Crystal	Space group	Functional	Volume [Å³ per atom]	measured
Ag4InGa	Cmcm	r2SCAN	18.1	-
MgCu2SiSe4	I-42m	OFR2	21.5	MgCu2SiSe4 (Pmn21): volume = 21.98 Å³/atom (293 K, diffraction)
CaCu2O3	Pmmn	SG4	12.2	-
Co7Al2	P-3m1	PBEsol	10.9	-
LiAg2PCl6	R3	WC	29.6	-
AgPtCu2	P2/c	r2SCAN	14.1	-
ZrNbGa	I4/mmm	r2SCAN	18.9	-
AgLuS2	R-3m	PBEsol	19.7	-